rocksalt TlBr (Fm-3m), +1.2% uniaxial strain parallel to [001] by GW (G0W0@LDA) -> theoretical band gap 3.2 eV [observed: unstrained TlBr (CsCl type, Pm-3m): band gap = 2.7 eV (approximate)]
HfZrO4 (P-4m2), +0.8% uniaxial strain along [110] by HSE06@PBE -> theoretical band gap 6.2 eV
ThPtSn (F-43m) by HSE -> theoretical band gap 1.1 eV
MgZn2O3 (Cmc2_1) by HSE06@PBE -> theoretical band gap 3.6 eV [observed: MgZn2O3 (alloy, P63mc): band gap = 3.99 eV (film, optical transmission)]
GeSi3C6 (Cm), (010) plane strained biaxially by +2.4% by GGA-PBE -> theoretical band gap 0.0 eV
Al2SeS (Pmn2_1) by PBE+D3(BJ) -> theoretical band gap 1.7 eV
marcasite-type RuAs2 (Pnnm), external pressure of 8 GPa by GGA-PBEsol -> theoretical band gap 0.4 eV [observed: RuAs2 (Pnnm) at ambient pressure: band gap = 0.69 eV (powder, temperature-dependent resistivity)]
LiNbO3 (C2/m) by HSE06@PBE -> theoretical band gap 5.6 eV [observed: LiNbO3 (R3c): optical gap = 3.81 eV (optical absorption)]
Hf5Ga3 (P6_3/mcm), (0001) plane strained biaxially by +2.4% by LAK -> theoretical band gap 0.0 eV
YAlN2 (P4/mmm), external pressure of 3 GPa by GGA-PBE -> theoretical band gap 0.4 eV
MgCd2ZnTe4 (Cm), +1% uniaxial strain parallel to [001] by HSE06@PBE -> theoretical band gap 1.7 eV
W4Cr (R-3m), -3% biaxial strain in the (11-20) plane, other dimensions held by AM05 -> theoretical band gap 0.0 eV
In4Ga4SSe7 (Pm), -1.2% uniaxial strain parallel to [010] by HSE06@PBE -> theoretical band gap 1.3 eV
ZrSi4C5 (P3m1) by GFN1-xTB (tight binding) -> theoretical band gap 1.0 eV
K2PtC2 (P-3m1) by r²SCAN -> theoretical band gap 1.0 eV
Mg4S3Te (Pm) by r²SCAN -> theoretical band gap 2.7 eV
GeSiO4 (Cmmm), [001], [010] shear strain component = +3% by r²SCAN -> theoretical band gap 4.0 eV
CdSn5O6, nanosheet by TPSS -> theoretical band gap 1.7 eV
SrPbTi2O6 (P4/mmm), (001) plane strained biaxially by +2% by GGA-PBEsol -> theoretical band gap 1.8 eV [observed: Pb0.5Sr0.5TiO3 (alloy): optical gap = 3.55 eV (film)]
Sr2ZrSnO6 (Amm2), external pressure of 2 GPa by RPBE -> theoretical band gap 2.1 eV
TiMo2NiSi4 (Pm), -1% uniaxial strain parallel to [100] by rev-vdW-DF2 -> theoretical band gap 0.0 eV
spinel Zr3N4 by HSE06@PBE -> theoretical band gap 1.8 eV [observed: Zr3N4 (cubic (c-Zr3N4), I-43d): band gap = 1.6 eV]
Ag4AsF (R-3m), at 5 GPa by GGA-PBEsol -> theoretical band gap 0.0 eV
LiZn (R-3m), external pressure of 6 GPa by GGA-PBE -> theoretical band gap 0.0 eV